Calculated properties

ScSiI in P-3m1 by r²SCAN+rVV10 => K0 40 GPa
Ga4TiO8 in C2/m, pH: 1 by a Pourbaix diagram (r²SCAN, with tabulated energies of ions and oxides) => Gibbs free energy relative to the stable Pourbaix phases at 1.23 V and pH 1 0.11 eV/atom, fraction of atoms, not counting oxygen and hydrogen, that pass into solution or the gas phase at pH 1 and a potential of 1.23 V 100 %, volume of O-bearing solid corrosion products normalized to the volume of material consumed (pH 1, 1.23 V) 0.0
MgFeCrO4 in Imma, neutral O vacancy by r²SCAN+U => M_tot(with vacancy) − M_tot(pristine) -2 μB
SrMo5O8 in P21/c by r2SCAN => K0 185 GPa
MgRh6Si4 in P-6m2 by r2SCAN => equilibrium crystal shape (ECS) elongation 1, Wulff shape flatness 1.082, fractional area of the dominant set of symmetry-equivalent faces on the Wulff polyhedron 41 %, mean surface energy of the equilibrium morphology 1.95 J/m^2, formation energy of a 5 nm nanoparticle -0.635 eV/atom, Wulff crystal sphericity 0.96
Ca2Zn15Ga2(21-31) surface in R-3m by r2SCAN => E_surf 1.01 J/m^2
Nd3NSe3 in Pnma, As on Se's site by r²SCAN+rVV10, against HSE06's band edges (remark: 4f levels left out) => depth of the defect's deepest level from the nearer band edge 0.54 eV, donor ionization energy 1.32 eV, EA − EV of the dopant 0.54 eV
Cu2SiSe3 in Cc by r²SCAN+rVV10 => mass per unit volume 5.32 g/cm3, energy relative to competing phases 17 meV atom⁻¹, E_coh 3.88 eV/atom [experiment: density 5.15 g/cm³ (β, monoclinic)]
SbAsSe3 in Pnma by r²SCAN+rVV10 => computed lowest direct bandgap 0.71 eV
Mn4Fe3Al in Immm by r2SCAN (remark: the magnetic order is undecided) => maximum local magnetic moment 3.38 μB, saturation magnetization 0.00 T, absolute DOS spin polarization at EF 0.00 %, FM stabilisation energy against the most favourable competing order -97 meV per magnetic atom
α-PbBiVO5 by HSE06 => computed band gap 4.00 eV
LaCu5Si3 in Pnma by r2SCAN => formation enthalpy -0.32 eV/atom
Y3Te2Se in C2/m by r²SCAN+rVV10 => mass per unit volume 6.10 g/cm3, energy relative to competing phases 44 meV atom⁻¹, E_coh 5.15 eV/atom, N(EF) 0.38 per eV per atom
Y2Pt7Al12 in P-6 by RPBE (remark: +2.70 eV on another face) => DFT-RPBE adsorption energy E_ads of C 2.225 eV
La2SbO in P4/nmm by r2SCAN => volume per atom 26.0 Å³/atom
La6Cu6O17 in C2/m by r²SCAN+rVV10 => volume per atom 14.0 Å³/atom
TaV3Se8 in P-6m2 by r²SCAN+rVV10 (remark: the magnetic order is undecided) => net magnetic moment μ 0.14 μB/atom
alpha-sodium monouranate by a calculation of effective masses (r²SCAN on HSE06's structure, without spin-orbit coupling) => energy separation to the next conduction band at the CBM 0.00 eV, minimum splitting between the top two valence bands near the VBM 0.11 eV, smallest principal effective mass of holes 2.60 mₑ, largest principal effective mass of holes 4.80 mₑ, absolute VBM offset between spin channels 0.00 eV, splitting between the top two valence bands at the VBM 0.31 eV
Mg3HgO4 in Pmn21 by r2SCAN => weight fraction released as O2 in the first step 4.7 %
Ni2Rh in Immm by r2SCAN => formation enthalpy 0.01 eV/atom
SrAl2Se4 in Cccm by r2SCAN => formation enthalpy -1.48 eV/atom
La3Co2Ga3 in Cmcm by r2SCAN => G 27 GPa, E 69 GPa
Lu(ClO4)3·3H2O in P-1 by r²SCAN+rVV10 => mass per unit volume 3.19 g/cm3, energy relative to competing phases 59 meV atom⁻¹, E_coh 3.42 eV/atom
Ir2Si(012) surface in Pnma by PBEsol => workfunction 5.13 eV